Within HSE06, without spin-orbit coupling, zincblende boron phosphide is found to have a calculated band gap in the cell of 1.95 eV. In the lab, it shows a band gap of 2.0 eV (300 K). Within HSE06, with r2SCAN's spin-orbit correction, ZnAl4As4Se in Pmn21 (light: lamp, lifetime: 1, gap: HSE06, bands: semilocal) is found to have a calculated band gap in the cell of 2.16 eV. Within HSE06, with r2SCAN's spin-orbit correction, HgAsP in R3m is found to have a calculated band gap in the cell of 0.83 eV. Within HSE06, with r2SCAN's spin-orbit correction and a shift set by hand, SbAsSe3 in P21/c (light: 638, lifetime: 1, gap: HSE06, bands: semilocal, electron mobility: 45, hole mobility: 70, shift: -0.06) (remark: with an input set by hand) is found to have a calculated band gap in the cell of 1.61 eV. wurtz-stannite Li2CdSiS4 was studied in HSE06, with r2SCAN's spin-orbit correction, where its calculated band gap in the cell equals 3.87 eV. In the lab, it shows a band gap of 3.76 eV. ScAsTe in Pnma was studied in HSE06, with r2SCAN's spin-orbit correction, where its calculated band gap in the cell equals 0.48 eV. Li2SnS3 in C2/c was studied in HSE06, with r2SCAN's spin-orbit correction, where its calculated band gap in the cell equals 2.30 eV. When Li2SnS3 (C2/c) is measured, the band gap is 2.38 eV. Within HSE06, with r2SCAN's spin-orbit correction, Tl2HgSnTe4 in I-42m is found to have a calculated band gap in the cell of 0.68 eV. ZnSiSb2 in I-42d was studied in HSE06, with r2SCAN's spin-orbit correction, where its calculated band gap in the cell equals 1.02 eV. Within HSE06, with r2SCAN's spin-orbit correction, TiGeO3 in R-3 is found to have a calculated band gap in the cell of 1.93 eV. MgCd4S5 in I-4 was studied in HSE06, with r2SCAN's spin-orbit correction, where its calculated band gap in the cell equals 2.53 eV. Within G₀W₀@r2SCAN, with r2SCAN's spin-orbit correction, ilmenite-type TiSnO3 in R-3 (light: lamp, lifetime: 1, gap: G0W0, bands: semilocal) is found to have a calculated band gap in the cell of 2.25 eV. As measured, TiSnO3 (R-3) has a band gap of 1.82 eV (powder, diffuse reflectance).